Simulation summary

## InGa2Al in R-3m
r²SCAN+SOC results
density of states within about 0.2 eV of the Fermi energy: 0.402 states/eV per atom
avg. Fermi velocity vF: 12.10 10⁵ m/s

## Sn₃SiGe₄ in #8, uniaxial strain ε = +3% along [001]
AM05 results
density of states within about 0.2 eV of the Fermi energy: 0.113 states/eV per atom

## TiPtCuIn in #216
OFR2 results
density of states within about 0.2 eV of the Fermi energy: 0.446 states/eV per atom
avg. Fermi velocity vF: 3.076 10⁵ m/s

## HfNbC₂ in #160, in the TiNbC₂ lattice
HSE12s+SOC results
density of states within about 0.2 eV of the Fermi energy: 0.384 states/eV per atom
avg. Fermi velocity vF: 3.937 10⁵ m/s

## VW in Fd-3m, +1.5% biaxial strain in the (111) plane, other dimensions held
DFT-HSE06 results
density of states within about 0.2 eV of the Fermi energy: 0.775 states/eV per atom
avg. Fermi velocity vF: 5.935 10⁵ m/s
strain energy: 9.624 meV per atom
direction-averaged in-plane stress σip (positive for tension): 6.913 GPa

## BaCaPt2N2 in P-4m2
DFT-r2SCAN results
density of states within about 0.2 eV of the Fermi energy: 0.288 states/eV per atom
direction-averaged ωp: 4.582 eV
bare in-plane plasma frequency ωp,ab: 5.574 eV
ρ × λ (directional average): 17.08 10⁻¹⁶ Ω m²
ρ0λ within the basal plane: 11.55 10⁻¹⁶ Ω m²

## InGaSb2 in C222
DFT-PBEsol results
density of states within about 0.2 eV of the Fermi energy: 0.379 states/eV per atom
avg. Fermi velocity vF: 10.96 10⁵ m/s

## Sc₂SbTe in #187
DFT-HSE06 results
density of states within about 0.2 eV of the Fermi energy: 0.377 states/eV per atom
avg. Fermi velocity vF: 5.296 10⁵ m/s

## MgCu4Zn in F-43m
DFT-HSE06 results
density of states within about 0.2 eV of the Fermi energy: 0.319 states/eV per atom

## Ba₂FeAgO₆ in #225
AM05 results
remark: not the ground state
density of states within about 0.2 eV of the Fermi energy: 0.590 states/eV per atom
near-EF spin polarization: -38.21 %
largest on-site spin moment: 2.411 μ_B

## NiTa in #129
OFR2 results
density of states within about 0.2 eV of the Fermi energy: 0.523 states/eV per atom
avg. Fermi velocity vF: 4.280 10⁵ m/s

## Y₄AgCd in #123
DFT-PBEsol results
density of states within about 0.2 eV of the Fermi energy: 1.668 states/eV per atom
Hill shear modulus: 21.94 GPa
Young's modulus (Voigt–Reuss–Hill average): 57.97 GPa
second-order elastic constant C11: 72.55 GPa
second-order elastic constant C12: 42.04 GPa
second-order elastic constant C13: 47.68 GPa

## HfPtPdZn in #119
DFT-r2SCAN results
density of states within about 0.2 eV of the Fermi energy: 0.283 states/eV per atom
avg. Fermi velocity vF: 3.059 10⁵ m/s

## Pt₅SnP in #123
DFT-r2SCAN results
density of states within about 0.2 eV of the Fermi energy: 0.342 states/eV per atom

## V₄C₃ in #12
WC results
density of states within about 0.2 eV of the Fermi energy: 0.575 states/eV per atom

## NiCu₂Al in #139
DFT (LDA) results
density of states within about 0.2 eV of the Fermi energy: 0.402 states/eV per atom
avg. Fermi velocity vF: 7.243 10⁵ m/s

## Zr₃SSe₃Te₂ in #156
DFT (LDA) results
density of states within about 0.2 eV of the Fermi energy: 0.272 states/eV per atom

## hexagonal MnCoGe in P63/mmc, +3% uniaxial strain along [11-20]
DFT-r2SCAN results
density of states within about 0.2 eV of the Fermi energy: 0.386 states/eV per atom
near-EF spin polarization: 0.98 %
largest on-site spin moment: 3.676 μ_B
strain energy: 7.259 meV per atom
σ (uniaxial, tension positive): 6.200 GPa
lab value: MnCoGe (hexagonal Ni2In-type, P63/mmc): ordered moment = 2.4 μB (for Mn, NMR)

## SnSi₉ in #160, in the GeSi₉ lattice
rev-vdW-DF2 results
density of states within about 0.2 eV of the Fermi energy: 0.085 states/eV per atom

## VWSi₂C₄ in #156, in the HfWSi₂C₄ lattice
r²SCAN+SOC results
density of states within about 0.2 eV of the Fermi energy: 0.383 states/eV per atom

## TiSTe in #12
rev-vdW-DF2 results
density of states within about 0.2 eV of the Fermi energy: 0.334 states/eV per atom

## PtAg3 in Pm-3m, +1% biaxial strain in the (111) plane
r²SCAN+SOC results
density of states within about 0.2 eV of the Fermi energy: 0.301 states/eV per atom
avg. Fermi velocity vF: 8.973 10⁵ m/s
strain energy: 2.153 meV per atom
direction-averaged in-plane stress σip (positive for tension): 2.029 GPa

## TaMoCo₂ in #65
AM05 results
density of states within about 0.2 eV of the Fermi energy: 0.937 states/eV per atom
avg. Fermi velocity vF: 3.932 10⁵ m/s

## TaRh in #129
DFT (LDA) results
density of states within about 0.2 eV of the Fermi energy: 0.900 states/eV per atom
avg. Fermi velocity vF: 3.774 10⁵ m/s

## V₂CuAl in #123
HISS results
density of states within about 0.2 eV of the Fermi energy: 0.634 states/eV per atom
avg. Fermi velocity vF: 4.594 10⁵ m/s
Hill shear modulus: 50.73 GPa
Young's modulus (Voigt–Reuss–Hill average): 138.7 GPa
second-order elastic constant C11: 198.0 GPa
second-order elastic constant C12: 192.6 GPa

## SrPt2Ag3 in P6/mmm
DFT (LDA) results
density of states within about 0.2 eV of the Fermi energy: 0.337 states/eV per atom

## LaRh₂PtB in #123
OFR2 results
density of states within about 0.2 eV of the Fermi energy: 0.199 states/eV per atom

## PbSi3 in Fmm2
SCAN results
density of states within about 0.2 eV of the Fermi energy: 0.037 states/eV per atom

## V₃Cr₅ in #123
WC results
density of states within about 0.2 eV of the Fermi energy: 0.620 states/eV per atom

## MgZrRuCu in #99
rSCAN results
remark: doubtful
density of states within about 0.2 eV of the Fermi energy: 0.644 states/eV per atom
avg. Fermi velocity vF: 3.412 10⁵ m/s

## NbWRuC₃ in #8
optB88-vdW results
density of states within about 0.2 eV of the Fermi energy: 0.308 states/eV per atom

## P₄Te₃ in #166
mTASK results
density of states within about 0.2 eV of the Fermi energy: 0.149 states/eV per atom